{"formula": "MgGeTeO6", "sg": "No. 149", "case": "on the lattice of CdGeTeO6", "xc": "PBEsol", "elastic constant C33 [GPa]": 96.84, "elastic constant C44 [GPa]": 23.37, "Poisson's ratio (Hill average)": 0.258, "longitudinal speed of sound in a polycrystal [km/s]": 5.297, "transverse speed of sound in a polycrystal [km/s]": 3.026, "elastic Debye temperature [K]": 436.9}
{"formula": "FrKNaAs", "sg": "No. 164", "xc": "HSE06", "elastic constant C33 [GPa]": 2.49, "elastic constant C44 [GPa]": 2.20, "Poisson's ratio (Hill average)": 0.192, "longitudinal speed of sound in a polycrystal [km/s]": 1.793, "transverse speed of sound in a polycrystal [km/s]": 1.107, "elastic Debye temperature [K]": 104.8}
{"formula": "RbAgSiF6", "sg": "No. 149", "xc": "r²SCAN", "elastic constant C33 [GPa]": 23.30, "elastic constant C44 [GPa]": 12.86, "Poisson's ratio (Hill average)": 0.382, "longitudinal speed of sound in a polycrystal [km/s]": 3.253, "transverse speed of sound in a polycrystal [km/s]": 1.423, "elastic Debye temperature [K]": 185.7}
{"formula": "CsAcSe2", "sg": "No. 194", "xc": "PBEsol", "elastic constant C33 [GPa]": 50.52, "elastic constant C44 [GPa]": 16.70, "Poisson's ratio (Hill average)": 0.274, "longitudinal speed of sound in a polycrystal [km/s]": 3.067, "transverse speed of sound in a polycrystal [km/s]": 1.711, "elastic Debye temperature [K]": 169.8}
{"formula": "CsRbOsO4", "sg": "No. 82", "xc": "PBEsol", "elastic constant C33 [GPa]": 18.59, "elastic constant C44 [GPa]": 2.02, "Poisson's ratio (Hill average)": 0.400}
{"formula": "HfSe", "sg": "P63/mmc", "xc": "SOGGA", "elastic constant C33 [GPa]": 279.4, "elastic constant C44 [GPa]": 157.5, "Poisson's ratio (Hill average)": 0.224, "longitudinal speed of sound in a polycrystal [km/s]": 4.868, "transverse speed of sound in a polycrystal [km/s]": 2.902, "elastic Debye temperature [K]": 362.2}
{"formula": "Cd2ZnSe2Te", "sg": "No. 119", "xc": "r²SCAN", "elastic constant C33 [GPa]": 65.85, "elastic constant C44 [GPa]": 21.54, "Poisson's ratio (Hill average)": 0.349, "longitudinal speed of sound in a polycrystal [km/s]": 3.643, "transverse speed of sound in a polycrystal [km/s]": 1.752, "elastic Debye temperature [K]": 192.1}
{"formula": "CaZrTeO6", "sg": "No. 149", "xc": "r²SCAN", "elastic constant C33 [GPa]": 106.2, "elastic constant C44 [GPa]": 43.57, "Poisson's ratio (Hill average)": 0.290, "longitudinal speed of sound in a polycrystal [km/s]": 6.008, "transverse speed of sound in a polycrystal [km/s]": 3.265, "elastic Debye temperature [K]": 452.9}
{"formula": "PtCo3Al4", "sg": "No. 123", "xc": "PBEsol", "elastic constant C33 [GPa]": 268.7, "elastic constant C44 [GPa]": 123.6, "Poisson's ratio (Hill average)": 0.268, "longitudinal speed of sound in a polycrystal [km/s]": 6.421, "transverse speed of sound in a polycrystal [km/s]": 3.616, "elastic Debye temperature [K]": 522.9}
{"formula": "Zr3NbAl2C2", "sg": "No. 156", "xc": "PBEsol", "elastic constant C33 [GPa]": 242.8, "elastic constant C44 [GPa]": 108.1, "Poisson's ratio (Hill average)": 0.218, "longitudinal speed of sound in a polycrystal [km/s]": 6.973, "transverse speed of sound in a polycrystal [km/s]": 4.185, "elastic Debye temperature [K]": 544.5}
{"formula": "NbAgSi2", "sg": "No. 129", "xc": "HSE06", "elastic constant C33 [GPa]": 233.0, "elastic constant C44 [GPa]": 83.33, "Poisson's ratio (Hill average)": 0.276, "longitudinal speed of sound in a polycrystal [km/s]": 6.237, "transverse speed of sound in a polycrystal [km/s]": 3.470, "elastic Debye temperature [K]": 461.9}
{"formula": "Sc4As2PSe", "sg": "P4/mmm", "xc": "r²SCAN", "elastic constant C33 [GPa]": 213.8, "elastic constant C44 [GPa]": 53.05, "Poisson's ratio (Hill average)": 0.222, "longitudinal speed of sound in a polycrystal [km/s]": 6.321, "transverse speed of sound in a polycrystal [km/s]": 3.779, "elastic Debye temperature [K]": 458.9}
{"formula": "PbHSeBr", "sg": "No. 186", "xc": "r²SCAN", "elastic constant C33 [GPa]": 21.41, "elastic constant C44 [GPa]": 6.38, "Poisson's ratio (Hill average)": 0.383}
{"formula": "Ti5Pt4Au", "sg": "No. 123", "xc": "r²SCAN", "elastic constant C33 [GPa]": 329.7, "elastic constant C44 [GPa]": 106.2, "Poisson's ratio (Hill average)": 0.327, "longitudinal speed of sound in a polycrystal [km/s]": 4.824, "transverse speed of sound in a polycrystal [km/s]": 2.444, "elastic Debye temperature [K]": 326.9}
{"formula": "Ca2CrO3Br", "sg": "P4/nmm", "xc": "r2SCAN+D3(BJ)", "remark": "not the ground state", "elastic constant C33 [GPa]": 47.16, "elastic constant C44 [GPa]": 30.60, "largest spin moment on one atom [μB]": 2.414, "Poisson's ratio (Hill average)": 0.205}
{"formula": "ScNbInC", "sg": "No. 164", "xc": "PBEsol", "elastic constant C33 [GPa]": 221.2, "elastic constant C44 [GPa]": 75.34, "Poisson's ratio (Hill average)": 0.234, "longitudinal speed of sound in a polycrystal [km/s]": 5.898, "transverse speed of sound in a polycrystal [km/s]": 3.477, "elastic Debye temperature [K]": 449.4}
{"formula": "TaNi4Al3", "sg": "No. 123", "xc": "PBEsol", "elastic constant C33 [GPa]": 230.3, "elastic constant C44 [GPa]": 129.9, "Poisson's ratio (Hill average)": 0.331, "longitudinal speed of sound in a polycrystal [km/s]": 5.791, "transverse speed of sound in a polycrystal [km/s]": 2.913, "elastic Debye temperature [K]": 422.1}
{"formula": "LaOs2Cd2C", "sg": "No. 123", "xc": "HSE06", "elastic constant C33 [GPa]": 194.4, "elastic constant C44 [GPa]": 80.75, "Poisson's ratio (Hill average)": 0.276, "longitudinal speed of sound in a polycrystal [km/s]": 4.805, "transverse speed of sound in a polycrystal [km/s]": 2.675, "elastic Debye temperature [K]": 339.0}
{"formula": "TiNbGa2As2", "sg": "No. 99", "case": "on the lattice of TiNbSi2As2", "xc": "r²SCAN", "elastic constant C33 [GPa]": 255.2, "elastic constant C44 [GPa]": 55.68, "Poisson's ratio (Hill average)": 0.296, "longitudinal speed of sound in a polycrystal [km/s]": 5.938, "transverse speed of sound in a polycrystal [km/s]": 3.195, "elastic Debye temperature [K]": 422.1}
{"formula": "rutile tin dioxide", "xc": "WC", "elastic constant C33 [GPa]": 375.7, "elastic constant C44 [GPa]": 79.61, "Poisson's ratio (Hill average)": 0.313, "longitudinal speed of sound in a polycrystal [km/s]": 6.491, "transverse speed of sound in a polycrystal [km/s]": 3.384, "elastic Debye temperature [K]": 484.6, "measured": "C33 = 449 GPa (single crystal, ultrasonic pulse superposition), C44 = 103.1 GPa (cassiterite (rutile structure), 298 K), Poisson's ratio = 0.29 (single crystal, Voigt-Reuss-Hill average of ultrasonic elastic constants), longitudinal speed of sound = 7.02 km/s (rutile), transverse speed of sound = 3.75 km/s (polycrystal, ultrasonic), Debye temperature = 555 K (single crystal, from elastic constants, from ultrasonic elastic constants)"}
{"formula": "Ag5Au2", "sg": "I4/mmm", "xc": "PBEsol", "elastic constant C33 [GPa]": 159.8, "elastic constant C44 [GPa]": 53.55, "Poisson's ratio (Hill average)": 0.379, "longitudinal speed of sound in a polycrystal [km/s]": 3.694, "transverse speed of sound in a polycrystal [km/s]": 1.629, "elastic Debye temperature [K]": 214.0}
{"formula": "ScTi2InN", "sg": "No. 123", "xc": "r²SCAN", "elastic constant C33 [GPa]": 227.6, "elastic constant C44 [GPa]": 80.04, "Poisson's ratio (Hill average)": 0.314, "longitudinal speed of sound in a polycrystal [km/s]": 6.268, "transverse speed of sound in a polycrystal [km/s]": 3.263, "elastic Debye temperature [K]": 434.5}
{"formula": "BaMg2Cd3", "sg": "No. 123", "xc": "PBEsol", "elastic constant C33 [GPa]": 77.32, "elastic constant C44 [GPa]": 31.75, "Poisson's ratio (Hill average)": 0.249, "longitudinal speed of sound in a polycrystal [km/s]": 3.374, "transverse speed of sound in a polycrystal [km/s]": 1.949, "elastic Debye temperature [K]": 221.0}
{"formula": "Y2AsBi", "sg": "No. 123", "xc": "PBEsol", "elastic constant C33 [GPa]": 170.2, "elastic constant C44 [GPa]": 28.15, "Poisson's ratio (Hill average)": 0.246, "longitudinal speed of sound in a polycrystal [km/s]": 4.224, "transverse speed of sound in a polycrystal [km/s]": 2.452, "elastic Debye temperature [K]": 269.6}